{"formula": "GeHf2N4", "sg": "R3m", "xc": "SevenNet-0 (machine-learned potential)", "elastic tensor component C44 [GPa]": 30.60, "VRH Poisson's ratio": 0.405, "aggregate compressional wave velocity V_P [km s⁻¹]": 5.171, "transverse elastic wave velocity in the polycrystal [km s⁻¹]": 2.063, "elastic Debye temperature θ_D [K]": 300.9}
{"formula": "In2AlPSb2", "sg": "Imm2", "xc": "PET-OMAD-S (machine-learned potential)", "polycrystalline shear modulus in the Voigt-Reuss-Hill approximation [GPa]": 21.76, "aggregate Young's modulus Y (VRH) [GPa]": 57.16}
{"formula": "Si₂CGe", "sg": "Pmn2₁, no. 31", "case": "+1.5% (001) biaxial strain", "xc": "PBEsol", "N(E) within ~0.2 eV of E_F [states/eV per atom]": 0.180, "mean in-plane stress (negative in compression) [GPa]": 4.435}
{"formula": "In₂PSb", "sg": "R3m, no. 160", "xc": "PET-OMat-S (machine-learned potential)", "compression modulus [GPa]": 44}
{"formula": "3R-MoS2", "sg": "R3m", "case": "+0.75% biaxial strain in the (0001) plane", "xc": "GFN1-xTB (tight binding)", "remark": "doubtful: it relaxed to a cell whose proportions differ from the given one's by over 8%; without LO-TO splitting", "top zone-centre optical mode [1/cm]": 398, "experiment": "unstrained MoS2 (P63/mmc): highest zone-centre phonon 470 cm⁻¹ (300 K, infrared reflectivity)"}
{"formula": "bismuth monotelluride (BiTe)", "sg": "R-3m, no. 166", "xc": "MACE-MPA-0 (machine-learned potential)", "remark": "doubtful: it relaxed to a cell whose proportions differ from the given one's by over 8%", "V/N [A^3/atom]": 34.3, "experiment": "BiTe (P-3m1): volume 33.89 Å³/atom (diffraction)"}
{"formula": "Li₂RhGaO₄", "sg": "P-3m1, no. 164", "xc": "GW (G0W0@PBE)", "theoretical lowest direct band-gap energy E_dir [eV]": 1.617}
{"formula": "strontium titanium oxide (SrTiO₃)", "sg": "R3m, no. 160", "case": "under biaxial strain of +2.25% in the (11-20) plane, other dimensions fixed", "xc": "rev-vdW-DF2", "remark": "doubtful: the cells may differ in a second way, such as a distortion that only some of them made, so their differences needn't come from the stated change", "theoretical electronic band gap [eV]": 2.18, "experiment": "SrTiO3 (perovskite): band gap 3.2 eV (n-type anode, band-gap light photon energy)"}